Calculated properties

Within HSE, the (110) facet of tetragonal RbCl2F (space group P4/mmm, tetragonal) (t_film = 8.4 Å) is found to have a calculated direct gap Eg,dir of 4.286 eV. The (010) facet of orthorhombic Al3PAs2 (space group Imm2, orthorhombic) (t_film = 17.9 Å) was studied in r²SCAN, where its calculated direct gap Eg,dir equals 1.809 eV. The (11-20) facet of hexagonal CuBa2LiP2 (space group P-6m2, hexagonal) (t_film = 4.3 Å) was studied in r²SCAN+D3(BJ), where its calculated direct gap Eg,dir equals 0.704 eV. Within DFT-LDA, orthorhombic Al2PAs (space group Pca21, orthorhombic) is found to have a calculated direct gap Eg,dir of 0.661 eV. Within HSE12, the (11-20) facet of rhombohedral CdMgTe2 (space group R3m, rhombohedral) (t_film = 9.2 Å) is found to have a calculated direct gap Eg,dir of 2.948 eV. The (110) facet of tetragonal Pb2SSe (space group I41/amd, tetragonal) (t_film = 4.2 Å) was studied in HISS+SOC, where its calculated direct gap Eg,dir equals 2.306 eV. Measurements on bulk PbS0.5Se0.5 (alloy, Fm-3m) find a band gap of 0.33 eV (300 K). Within HSE, the (11-20) facet of rhombohedral GaAcF6 (space group R-3m, rhombohedral) (t_film = 3.6 Å) is found to have a calculated direct gap Eg,dir of 7.963 eV. Within GGA-PBEsol, the (100) facet of orthorhombic SnCdPbTe3 (space group Imm2, orthorhombic) (t_film = 4.4 Å) (remark: doubtful: the k-points may have missed a band edge, or a crossing of bands) is found to have a calculated direct gap Eg,dir of 1.360 eV. The (100) facet of tetragonal NbTlNa2O4 (space group I-42m, tetragonal) (t_film = 8.8 Å) was studied in r²SCAN, where its calculated direct gap Eg,dir equals 2.889 eV. The (100) facet of tetragonal Sr4Sb2O (space group I4mm, tetragonal) (t_film = 9.9 Å) was studied in HSE, where its calculated direct gap Eg,dir equals 0.774 eV. Within HSE, hexagonal AuKCl2 (space group P63/mmc, hexagonal) is found to have a calculated direct gap Eg,dir of 4.903 eV. CaNb2O6 (space group C2/m) was studied in DFT-LDA, where its calculated direct gap Eg,dir equals 3.595 eV.